We ran r2SCAN meta-GGA on La₂PdAs₂ in No. 194 and found that its lattice parameter along the a axis is 4.399 Å, its c-axis length is 15.15 Å, its D_calc is 6.986 g cm⁻³, its mean nearest-neighbour (NN) spacing is 2.880 Å, its shortest Pd–neighbor distance in the first coordination shell is 2.540 Å and its maximum distance from Pd to its first-shell neighbors is 2.540 Å. We ran r2SCAN meta-GGA on Mg₂Hg₄SSe₅ in No. 156 (-2% (0001) biaxial strain) and found that its lattice parameter along the a axis is 4.210 Å, its c-axis length is 21.35 Å, its D_calc is 6.475 g cm⁻³, its mean nearest-neighbour (NN) spacing is 2.589 Å, its shortest Se–neighbor distance in the first coordination shell is 2.566 Å and its maximum distance from Se to its first-shell neighbors is 2.669 Å. When Ca₄Hf₃O₁₀ in No. 139 is calculated with HSE06 hybrid DFT, the lattice parameter along the a axis is 4.062 Å, the c-axis length is 28.19 Å, the D_calc is 6.109 g cm⁻³ and the mean nearest-neighbour (NN) spacing is 2.144 Å. When C₄H₁₂I₄N₂ in No. 2 (at p = 3 GPa) is calculated with HSE06+D3, the lattice parameter along the a axis is 6.295 Å, the unit cell dimension b is 7.112 Å, the c-axis length is 7.788 Å, the D_calc is 3.603 g cm⁻³, the mean nearest-neighbour (NN) spacing is 1.356 Å and the shortest C–neighbor distance in the first coordination shell is 1.084 Å. In the lab, C4H12I4N2 (P-1) shows a = 6.515, b = 7.495, c = 8.13 Å (single crystal, 295 K, single-crystal X-ray diffraction, on the paper's own axes). We ran r2SCAN meta-GGA on LaOs4As12 in Im-3 (-1.6% uniaxial strain along [111]) and found that its lattice parameter along the a axis is 8.557 Å, its D_calc is 9.536 g cm⁻³, its mean nearest-neighbour (NN) spacing is 2.498 Å, its shortest Os–neighbor distance in the first coordination shell is 2.449 Å, its maximum distance from Os to its first-shell neighbors is 2.461 Å and its average lateral strain is 0.425 %. Measurements on unstrained LaOs4As12 (filled skutterudite, Im-3) find a = 8.544 Å. When NaHoO₂ in No. 166 is calculated with DFT (PBEsol), the lattice parameter along the a axis is 3.374 Å, the c-axis length is 16.48 Å, the D_calc is 6.745 g cm⁻³ and the mean nearest-neighbour (NN) spacing is 2.329 Å. We ran r2SCAN meta-GGA on Cd₂Ge₃O₈ in No. 12 (uniaxially strained by +1.2% along [100]) and found that its lattice parameter along the a axis is 11.03 Å, its unit cell dimension b is 5.853 Å, its c-axis length is 4.938 Å, its D_calc is 6.333 g cm⁻³, its mean nearest-neighbour (NN) spacing is 1.938 Å and its shortest O–neighbor distance in the first coordination shell is 1.864 Å. We ran r2SCAN meta-GGA on SrCaAu2Ga2 in P-3m1 and found that its lattice parameter along the a axis is 4.562 Å, its c-axis length is 7.730 Å, its D_calc is 7.880 g cm⁻³, its mean nearest-neighbour (NN) spacing is 2.846 Å, its shortest Ca–neighbor distance in the first coordination shell is 3.133 Å and its maximum distance from Ca to its first-shell neighbors is 3.135 Å. When Zr2PdSi2 in Immm is calculated with r2SCAN meta-GGA, the lattice parameter along the a axis is 3.810 Å, the unit cell dimension b is 5.407 Å, the c-axis length is 8.248 Å, the D_calc is 6.743 g cm⁻³ and the mean nearest-neighbour (NN) spacing is 2.557 Å. When GeI₃ in No. 148 is calculated with HSE06+D3, the lattice parameter along the a axis is 7.421 Å, the c-axis length is 23.45 Å, the D_calc is 4.039 g cm⁻³, the mean nearest-neighbour (NN) spacing is 2.500 Å, the shortest I–neighbor distance in the first coordination shell is 2.512 Å and the maximum distance from I to its first-shell neighbors is 2.512 Å. We ran r2SCAN meta-GGA on V5CoSi2 in P-4m2 and found that its lattice parameter along the a axis is 4.608 Å, its c-axis length is 4.634 Å, its D_calc is 6.241 g cm⁻³ and its mean nearest-neighbour (NN) spacing is 2.375 Å. We ran r2SCAN+rVV10 on Sn₂ZrS₄Te₂ in No. 164 (uniaxially strained by -1.5% along [11-20]) and found that its lattice parameter along the a axis is 3.794 Å, its c-axis length is 18.86 Å, its D_calc is 5.080 g cm⁻³, its mean nearest-neighbour (NN) spacing is 2.661 Å, its shortest S–neighbor distance in the first coordination shell is 2.587 Å and its maximum distance from S to its first-shell neighbors is 2.627 Å.